DFT results

We ran HSE06 on tetragonal Zr2Co2SnTe (P-4m2, tetragonal) (temperature: 300) and found that its highest principal lattice thermal conductivity at room temperature from the Peierls–Boltzmann equation with the HSE06 hybrid functional is 22.08 W m⁻¹ K⁻¹, its directionally averaged lattice thermal conductivity κ_L of the isotopically pure crystal at room temperature from the HSE06 phonon BTE is 23.51 W m⁻¹ K⁻¹, its four-phonon scattering fraction for heat-carrying phonons at room temperature (BTE, HSE06) is 4.4 %, its mean free path above which phonons carry half of the heat at room temperature (Boltzmann transport, HSE06) is 39.7 nm, its lattice thermal conductivity along the a axis at room temperature from the Boltzmann transport equation with HSE06 is 21.61 W m⁻¹ K⁻¹ and its lattice thermal conductivity κ_b at room temperature from HSE06 BTE calculations is 21.61 W m⁻¹ K⁻¹.
When 2H-LiTaS2 (temperature: 300) is calculated with HSE06, the highest principal lattice thermal conductivity at room temperature from the Peierls–Boltzmann equation with the HSE06 hybrid functional is 18.72 W m⁻¹ K⁻¹, the directionally averaged lattice thermal conductivity κ_L of the isotopically pure crystal at room temperature from the HSE06 phonon BTE is 13.33 W m⁻¹ K⁻¹, the four-phonon scattering fraction for heat-carrying phonons at room temperature (BTE, HSE06) is 7.0 %, the mean free path above which phonons carry half of the heat at room temperature (Boltzmann transport, HSE06) is 51.5 nm, the lattice thermal conductivity along the a axis at room temperature from the Boltzmann transport equation with HSE06 is 18.72 W m⁻¹ K⁻¹ and the lattice thermal conductivity κ_b at room temperature from HSE06 BTE calculations is 18.72 W m⁻¹ K⁻¹.
We ran HSE06 on triclinic Cs3Al3OSe4S (P-1, triclinic) (temperature: 300) and found that its highest principal lattice thermal conductivity at room temperature from the Peierls–Boltzmann equation with the HSE06 hybrid functional is 0.69 W m⁻¹ K⁻¹, its directionally averaged lattice thermal conductivity κ_L of the isotopically pure crystal at room temperature from the HSE06 phonon BTE is 0.34 W m⁻¹ K⁻¹, its four-phonon scattering fraction for heat-carrying phonons at room temperature (BTE, HSE06) is 20.0 %, its mean free path above which phonons carry half of the heat at room temperature (Boltzmann transport, HSE06) is 2.1 nm, its lattice thermal conductivity along the a axis at room temperature from the Boltzmann transport equation with HSE06 is 0.18 W m⁻¹ K⁻¹ and its lattice thermal conductivity κ_b at room temperature from HSE06 BTE calculations is 0.25 W m⁻¹ K⁻¹.
We ran HSE06 on monoclinic Sr2Si5N8 (Cc, monoclinic) (temperature: 300) and found that its highest principal lattice thermal conductivity at room temperature from the Peierls–Boltzmann equation with the HSE06 hybrid functional is 10.76 W m⁻¹ K⁻¹, its directionally averaged lattice thermal conductivity κ_L of the isotopically pure crystal at room temperature from the HSE06 phonon BTE is 9.59 W m⁻¹ K⁻¹, its four-phonon scattering fraction for heat-carrying phonons at room temperature (BTE, HSE06) is 4.6 %, its mean free path above which phonons carry half of the heat at room temperature (Boltzmann transport, HSE06) is 159.8 nm, its lattice thermal conductivity along the a axis at room temperature from the Boltzmann transport equation with HSE06 is 10.05 W m⁻¹ K⁻¹ and its lattice thermal conductivity κ_b at room temperature from HSE06 BTE calculations is 7.79 W m⁻¹ K⁻¹.
We ran HSE06 on monoclinic SrMo2O7 (P2_1/c, monoclinic) (temperature: 300) and found that its highest principal lattice thermal conductivity at room temperature from the Peierls–Boltzmann equation with the HSE06 hybrid functional is 0.78 W m⁻¹ K⁻¹, its directionally averaged lattice thermal conductivity κ_L of the isotopically pure crystal at room temperature from the HSE06 phonon BTE is 0.66 W m⁻¹ K⁻¹, its four-phonon scattering fraction for heat-carrying phonons at room temperature (BTE, HSE06) is 32.1 %, its mean free path above which phonons carry half of the heat at room temperature (Boltzmann transport, HSE06) is 3.4 nm, its lattice thermal conductivity along the a axis at room temperature from the Boltzmann transport equation with HSE06 is 0.75 W m⁻¹ K⁻¹ and its lattice thermal conductivity κ_b at room temperature from HSE06 BTE calculations is 0.58 W m⁻¹ K⁻¹.
We ran HSE06 on ScAl3O6 (Cm) (temperature: 300, grain: 20) and found that its highest principal lattice thermal conductivity at room temperature from the Peierls–Boltzmann equation with the HSE06 hybrid functional is 23.25 W m⁻¹ K⁻¹, its directionally averaged lattice thermal conductivity κ_L of the isotopically pure crystal at room temperature from the HSE06 phonon BTE is 17.10 W m⁻¹ K⁻¹, its four-phonon scattering fraction for heat-carrying phonons at room temperature (BTE, HSE06) is 4.6 %, its mean free path above which phonons carry half of the heat at room temperature (Boltzmann transport, HSE06) is 46.8 nm, its lattice thermal conductivity along the a axis at room temperature from the Boltzmann transport equation with HSE06 is 11.84 W m⁻¹ K⁻¹ and its lattice thermal conductivity κ_b at room temperature from HSE06 BTE calculations is 23.25 W m⁻¹ K⁻¹.
In the lab, LiGaO2 (Pna21) shows a thermal conductivity of 17 W/(m K) (single crystal, 295 K, 3-omega). We ran HSE06 on tetragonal LiGaO2 (I-42d, tetragonal) (temperature: 300) and found that its highest principal lattice thermal conductivity at room temperature from the Peierls–Boltzmann equation with the HSE06 hybrid functional is 29.88 W m⁻¹ K⁻¹, its directionally averaged lattice thermal conductivity κ_L of the isotopically pure crystal at room temperature from the HSE06 phonon BTE is 23.06 W m⁻¹ K⁻¹, its four-phonon scattering fraction for heat-carrying phonons at room temperature (BTE, HSE06) is 3.4 %, its mean free path above which phonons carry half of the heat at room temperature (Boltzmann transport, HSE06) is 68.6 nm, its lattice thermal conductivity along the a axis at room temperature from the Boltzmann transport equation with HSE06 is 18.87 W m⁻¹ K⁻¹ and its lattice thermal conductivity κ_b at room temperature from HSE06 BTE calculations is 18.87 W m⁻¹ K⁻¹.
When monoclinic InV3O9 (P2_1/m, monoclinic) (temperature: 300) is calculated with HSE06, the highest principal lattice thermal conductivity at room temperature from the Peierls–Boltzmann equation with the HSE06 hybrid functional is 7.35 W m⁻¹ K⁻¹, the directionally averaged lattice thermal conductivity κ_L of the isotopically pure crystal at room temperature from the HSE06 phonon BTE is 4.52 W m⁻¹ K⁻¹, the four-phonon scattering fraction for heat-carrying phonons at room temperature (BTE, HSE06) is 11.1 %, the mean free path above which phonons carry half of the heat at room temperature (Boltzmann transport, HSE06) is 14.2 nm, the lattice thermal conductivity along the a axis at room temperature from the Boltzmann transport equation with HSE06 is 2.99 W m⁻¹ K⁻¹ and the lattice thermal conductivity κ_b at room temperature from HSE06 BTE calculations is 7.35 W m⁻¹ K⁻¹.
We ran HSE06 on tetragonal ordered Ba0.25Sr0.75TiO3 (I4mm, tetragonal) and found that its highest principal lattice thermal conductivity at room temperature from the Peierls–Boltzmann equation with the HSE06 hybrid functional is 4.81 W m⁻¹ K⁻¹.
We ran HSE06 on rhombohedral MgNiO2 (R-3m, rhombohedral) (temperature: 300) (remark: without scattering by spins) and found that its highest principal lattice thermal conductivity at room temperature from the Peierls–Boltzmann equation with the HSE06 hybrid functional is 25.56 W m⁻¹ K⁻¹, its directionally averaged lattice thermal conductivity κ_L of the isotopically pure crystal at room temperature from the HSE06 phonon BTE is 25.29 W m⁻¹ K⁻¹, its lattice thermal conductivity along the a axis at room temperature from the Boltzmann transport equation with HSE06 is 25.56 W m⁻¹ K⁻¹, its lattice thermal conductivity κ_b at room temperature from HSE06 BTE calculations is 25.56 W m⁻¹ K⁻¹ and its lattice thermal cond. κ_latt ∥ c (T = 300 K, HSE06, Boltzmann eq.) is 20.82 W m⁻¹ K⁻¹.
We ran HSE06 on rhombohedral MgTi(BO3)2 (R-3, rhombohedral) (temperature: 300, grain: 20) and found that its highest principal lattice thermal conductivity at room temperature from the Peierls–Boltzmann equation with the HSE06 hybrid functional is 13.10 W m⁻¹ K⁻¹, its directionally averaged lattice thermal conductivity κ_L of the isotopically pure crystal at room temperature from the HSE06 phonon BTE is 11.87 W m⁻¹ K⁻¹, its four-phonon scattering fraction for heat-carrying phonons at room temperature (BTE, HSE06) is 5.6 %, its mean free path above which phonons carry half of the heat at room temperature (Boltzmann transport, HSE06) is 21.0 nm, its lattice thermal conductivity along the a axis at room temperature from the Boltzmann transport equation with HSE06 is 13.10 W m⁻¹ K⁻¹ and its lattice thermal conductivity κ_b at room temperature from HSE06 BTE calculations is 13.10 W m⁻¹ K⁻¹.
When rhombohedral NaHf3Pt3CuSn2Sb2 (R3m, rhombohedral) (temperature: 300) is calculated with HSE06, the highest principal lattice thermal conductivity at room temperature from the Peierls–Boltzmann equation with the HSE06 hybrid functional is 7.38 W m⁻¹ K⁻¹, the directionally averaged lattice thermal conductivity κ_L of the isotopically pure crystal at room temperature from the HSE06 phonon BTE is 5.80 W m⁻¹ K⁻¹, the four-phonon scattering fraction for heat-carrying phonons at room temperature (BTE, HSE06) is 4.7 %, the mean free path above which phonons carry half of the heat at room temperature (Boltzmann transport, HSE06) is 33.4 nm, the lattice thermal conductivity along the a axis at room temperature from the Boltzmann transport equation with HSE06 is 7.38 W m⁻¹ K⁻¹ and the lattice thermal conductivity κ_b at room temperature from HSE06 BTE calculations is 7.38 W m⁻¹ K⁻¹.
We ran HSE06 on SrIr2O4 (P21/m) (temperature: 300) and found that its highest principal lattice thermal conductivity at room temperature from the Peierls–Boltzmann equation with the HSE06 hybrid functional is 30.88 W m⁻¹ K⁻¹, its directionally averaged lattice thermal conductivity κ_L of the isotopically pure crystal at room temperature from the HSE06 phonon BTE is 22.71 W m⁻¹ K⁻¹, its four-phonon scattering fraction for heat-carrying phonons at room temperature (BTE, HSE06) is 6.0 %, its mean free path above which phonons carry half of the heat at room temperature (Boltzmann transport, HSE06) is 51.0 nm, its lattice thermal conductivity along the a axis at room temperature from the Boltzmann transport equation with HSE06 is 30.87 W m⁻¹ K⁻¹ and its lattice thermal conductivity κ_b at room temperature from HSE06 BTE calculations is 29.11 W m⁻¹ K⁻¹.
We ran HSE06 on Gd2CoIrB4 (P21/m) (temperature: 300) (remark: without scattering by spins, k-mesh untested) and found that its highest principal lattice thermal conductivity at room temperature from the Peierls–Boltzmann equation with the HSE06 hybrid functional is 20.10 W m⁻¹ K⁻¹, its directionally averaged lattice thermal conductivity κ_L of the isotopically pure crystal at room temperature from the HSE06 phonon BTE is 19.22 W m⁻¹ K⁻¹, its lattice thermal conductivity along the a axis at room temperature from the Boltzmann transport equation with HSE06 is 15.68 W m⁻¹ K⁻¹, its lattice thermal conductivity κ_b at room temperature from HSE06 BTE calculations is 20.10 W m⁻¹ K⁻¹ and its lattice thermal cond. κ_latt ∥ c (T = 300 K, HSE06, Boltzmann eq.) is 18.39 W m⁻¹ K⁻¹.
When orthorhombic CuMg5O6 (Pmma, orthorhombic) (temperature: 300) is calculated with HSE06 (remark: without scattering by spins), the highest principal lattice thermal conductivity at room temperature from the Peierls–Boltzmann equation with the HSE06 hybrid functional is 24.11 W m⁻¹ K⁻¹, the directionally averaged lattice thermal conductivity κ_L of the isotopically pure crystal at room temperature from the HSE06 phonon BTE is 22.54 W m⁻¹ K⁻¹, the lattice thermal conductivity along the a axis at room temperature from the Boltzmann transport equation with HSE06 is 24.11 W m⁻¹ K⁻¹, the lattice thermal conductivity κ_b at room temperature from HSE06 BTE calculations is 17.58 W m⁻¹ K⁻¹ and the lattice thermal cond. κ_latt ∥ c (T = 300 K, HSE06, Boltzmann eq.) is 23.31 W m⁻¹ K⁻¹.
We ran HSE06 on trigonal Mg2Sn(CN2)N2 (P-3m1, trigonal) (temperature: 300) and found that its highest principal lattice thermal conductivity at room temperature from the Peierls–Boltzmann equation with the HSE06 hybrid functional is 14.86 W m⁻¹ K⁻¹, its directionally averaged lattice thermal conductivity κ_L of the isotopically pure crystal at room temperature from the HSE06 phonon BTE is 12.98 W m⁻¹ K⁻¹, its four-phonon scattering fraction for heat-carrying phonons at room temperature (BTE, HSE06) is 10.5 %, its mean free path above which phonons carry half of the heat at room temperature (Boltzmann transport, HSE06) is 19.1 nm, its lattice thermal conductivity along the a axis at room temperature from the Boltzmann transport equation with HSE06 is 14.86 W m⁻¹ K⁻¹ and its lattice thermal conductivity κ_b at room temperature from HSE06 BTE calculations is 14.86 W m⁻¹ K⁻¹.